Within r2SCAN+U, B5CoLaO10 in #14 is found to have a Nv at 300 K of 1e+21 cm⁻³, a ΔE to next VB (same spin) of 0.00 eV and an E_VBM − E_VBM(opposite spin) of 0.18 eV.

PbCH5SBr3 in #6 was studied in r2SCAN shifted to the HSE06 gap, where its calculated absorption onset energy minus bandgap equals 0.11 eV, its photon energy hν at the 10 per micron onset of direct absorption equals 3.21 eV, its coefficient of direct absorption for 589 nm light equals 0.00 per μm and its theoretical maximum power conversion efficiency of a 0.5 μm thick solar cell from direct absorption equals 11.1 %.

Cs2F6PdRb in #139 was studied in r2SCAN shifted to the HSE06 gap, where its long-wavelength index of refraction equals 1.57, its high-frequency relative permittivity equals 2.47, its refractive index at 589 nm equals 1.59, its long-wavelength birefringence equals 0.013, its birefringence value (Δn) at λ = 589 nm equals 0.006 and its reciprocal dispersive power equals 35.

niobium oxynitride in #43 was studied in HSE, where its calculated E_gap equals 2.16 eV. In experiments on NbON (P21/c), the optical gap is 2.1 eV (at an unstated temperature, on a film).

Within HSE, C15H17AuBrN5 in #2 is found to have a calculated lowest direct bandgap of 3.93 eV, a bandgap calculated with spin–orbit coupling (SOC) of 3.79 eV and a calculated direct gap Eg,dir with spin-orbit coupling included of 3.84 eV.

O8TlV4 in #8 was studied in r2SCAN+U, where its Nv at 300 K equals 5.7e+20 cm⁻³, its ΔE to next VB (same spin) equals 0.07 eV and its E_VBM − E_VBM(opposite spin) equals 1.67 eV.

Within r²SCAN, SrAu2Zn6 in P4/mmm is found to have an abs. cross section per particle volume (small sphere in water, 400–700 nm) of 11 μm²/μm³ and an abs. cross section per particle volume (small sphere in water, 700–1350 nm) of 3.6 μm²/μm³.

Within r²SCAN, GaInSn in #107 is found to have an average QTAIM atomic volume of In of 24.4 Å³, an average QTAIM atomic volume of Ga of 20.7 Å³ and an average QTAIM atomic volume of Sn of 26.7 Å³.